First-principles data

compound	symmetry	case	expt.	theory	remark	result
LiZnSeH	R-3m	-	-	r2SCAN	-	calculated smallest valence-to-conduction band gap at the same k-point 2.975 eV
Ba2CaMgCd2Sb2As2	Cm	-	-	MN12-SX	-	calculated smallest valence-to-conduction band gap at the same k-point 1.138 eV
C4Cl3CoO4Ge	R3	cell parameters taken from C4Cl3CoO4Sn	-	DD-RSH-CAM	-	calculated smallest valence-to-conduction band gap at the same k-point 7.490 eV
Y4Hf3Zr3O18	Cm	at 2.5 GPa	-	LDA	-	calculated smallest valence-to-conduction band gap at the same k-point 2.853 eV
Ba3As2S8	P-3m1	+1.5% (0001) biaxial strain, out-of-plane dimension fixed	-	DD-r²SCANH	-	calculated smallest valence-to-conduction band gap at the same k-point 2.857 eV; median energy of optical excitations 7.839 eV
KAlSe2	I4/mcm	under biaxial strain of -1.2% in the (001) plane	-	HSE06	-	calculated smallest valence-to-conduction band gap at the same k-point 3.989 eV; median energy of optical excitations 7.252 eV; E_strained − E_unstrained 1.370 meV per atom; average in-plane stress (σxx + σyy)/2 (tensile > 0) -0.673 GPa
keatite (SiO2)	-	[001], [110] shear strain component = +3.6%	unstrained SiO2 (P42/mnm): optical gap 8.75 eV (single crystal, 290 K, optical absorption threshold)	HSE06	-	calculated smallest valence-to-conduction band gap at the same k-point 7.493 eV
sulvanite (Cu3VS4)	-	-	-	evGW@r²SCAN	-	calculated smallest valence-to-conduction band gap at the same k-point 2.813 eV
C4Cl4S3	P-1	under 4.5 GPa	-	optB86b-vdW	-	calculated smallest valence-to-conduction band gap at the same k-point 1.539 eV
CdGeO2	Cm	-	-	vdW-DF-C09	doubtful: the cells may differ in a second way, such as a distortion that only some of them made, so their differences needn't come from the stated change	calculated smallest valence-to-conduction band gap at the same k-point 1.897 eV
Zn4InGaO7	P63/mmc	-	-	PBEsol	-	calculated smallest valence-to-conduction band gap at the same k-point 0.957 eV
Bi3GaS3Te3	Pm	-	-	r²SCANh	-	calculated smallest valence-to-conduction band gap at the same k-point 1.322 eV; median energy of optical excitations 3.603 eV
In6AsN5	P31m	-	-	PBEsol0	-	calculated smallest valence-to-conduction band gap at the same k-point 1.071 eV
stannite-type Cu2ZnGeSe4	-	under biaxial strain of +1% in the (100) plane	unstrained Cu2ZnGeSe4 (I-4): band gap 1.38 eV (powder, diffuse reflectance)	r2SCAN	doubtful: the gap is so narrow that the bands may be crossed or inverted	calculated smallest valence-to-conduction band gap at the same k-point 0.035 eV
PbCd3S3Se	R3m	under 6 GPa	-	PBEsol+D3(BJ)	-	calculated smallest valence-to-conduction band gap at the same k-point 1.262 eV
NbF5	P4/n	under 6 GPa	-	LDA	-	calculated smallest valence-to-conduction band gap at the same k-point 5.032 eV
Cs2CdSbH	P21/m	-	-	HSE06	-	calculated smallest valence-to-conduction band gap at the same k-point 2.077 eV; median energy of optical excitations 3.933 eV
Mg2Sc2O5	P63/mmc	[1-100] axis strained uniaxially by -3%	-	r²SCANh	-	calculated smallest valence-to-conduction band gap at the same k-point 4.815 eV
BaSrLaTaO6	Cm	+1.5% uniaxial strain along [001]	-	PBEsol	-	calculated smallest valence-to-conduction band gap at the same k-point 3.827 eV
AgCNSe	Pnnm	-2.4% biaxial strain in the (010) plane	-	HSE06	-	calculated smallest valence-to-conduction band gap at the same k-point 3.143 eV
C9H9ClO3	P21	under 1.5 GPa	-	RS-DDH	-	calculated smallest valence-to-conduction band gap at the same k-point 5.728 eV
Ba3SSe2	Immm	[001], [100] shear strain component = +1.5%	-	HSE06	-	calculated smallest valence-to-conduction band gap at the same k-point 3.113 eV; hole effective mass (harmonic mean over directions) 0.525 mₑ; E_strained − E_unstrained 0.908 meV per atom; shear component of the stress tensor 0.547 GPa
C12H4I4Se2S4	P-1	under 4 GPa	-	HSE06	-	calculated smallest valence-to-conduction band gap at the same k-point 0.212 eV
K2CaBr4	I4/mmm	on the lattice of Rb2CaBr4	-	rMS-RPBEl	-	calculated smallest valence-to-conduction band gap at the same k-point 4.824 eV
InCuTiCl6	P312	under biaxial strain of +1.5% in the (0001) plane	-	HSE06	-	calculated smallest valence-to-conduction band gap at the same k-point 1.604 eV
CdAlCl5	Immm	-	-	HSE06	-	calculated smallest valence-to-conduction band gap at the same k-point 3.034 eV
KAlTe2	P42/m	under biaxial strain of +1.5% in the (001) plane	-	GW (G0W0@r²SCAN)	-	calculated smallest valence-to-conduction band gap at the same k-point 4.255 eV
C6H4F8N2O6	P-1	-1.5% strain along the [100] axis, no transverse cell relaxation	-	HSE06+D3	-	calculated smallest valence-to-conduction band gap at the same k-point 6.364 eV
chalcopyrite ZnSiP2	I-42d	-1.6% biaxial strain in the (001) plane	unstrained ZnSiP2 (I-42d): smallest direct gap 3.03 eV (80 K, thermoreflection)	PBEsol	-	calculated smallest valence-to-conduction band gap at the same k-point 1.333 eV
Na2SiSe3	Cmc21	-0.5% biaxial strain in the (001) plane	-	HSE06	-	calculated smallest valence-to-conduction band gap at the same k-point 3.439 eV; hole effective mass (harmonic mean over directions) 1.001 mₑ; E_strained − E_unstrained 0.410 meV per atom; average in-plane stress (σxx + σyy)/2 (tensile > 0) -0.306 GPa
PdO2F2	P-1	under 0.5 GPa	-	HSE06+D3	-	calculated smallest valence-to-conduction band gap at the same k-point 2.363 eV
MgSc2HfO6	R3	-	-	HSE06	-	calculated smallest valence-to-conduction band gap at the same k-point 6.476 eV